vdW-DF2 gives orthorhombic RbYTe2O6 (Pnma, #62) an a-axis length of 14.064 Å, a unit-cell parameter b of 6.199 Å and a c of 8.940 Å. Measurements on RbYTe2O6 (Pnma) find a = 13.728, b = 6.041, c = 8.632 Å (298 K, diffraction, on the paper's own axes). rVV10 predicts that GdPdBi (F-43m) has a V/N of 26.6 Å3/atom. DFT (PBEsol) gives orthorhombic NbCuCs2Se4 (Fddd, #70) an a-axis length of 5.719 Å, a unit-cell parameter b of 14.459 Å and a c of 25.162 Å. In the lab, it shows a = 5.804, b = 14.486, c = 25.418 Å (293 K, X-ray diffraction, on the paper's own axes). AM05 predicts that B2 ScIr (Pm-3m) has a V/N of 16.2 Å3/atom. When ScIr (Pm-3m) is measured, the volume is 16.48 Å³/atom (diffraction). DD-r2SCANH gives orthorhombic ZnDyCsTe3 (Cmcm, #63) (based on the r²SCAN-rVV10 crystal structure) (remark: 4f levels left out) a calculated E_gap of 2.52 eV. Experiment gives it a band gap of 2.12 eV (approximate value). r2SCAN+D4 gives gamma-Si3N4 a formation energy from the elements of -1.21 eV atom⁻¹. Measurements on Si3N4 (Fd-3m) find a formation enthalpy of -776 kJ/mol (powder, oxide melt drop solution calorimetry). LAK gives orthorhombic SnGaKSe4 (I222, #23) a V/N of 32.4 Å3/atom. HSEsol gives trigonal MnBr2 (P-3m1, #164) (remark: in its own antiferromagnetic order) a net magnetic moment μ of 0.00 μB per atom.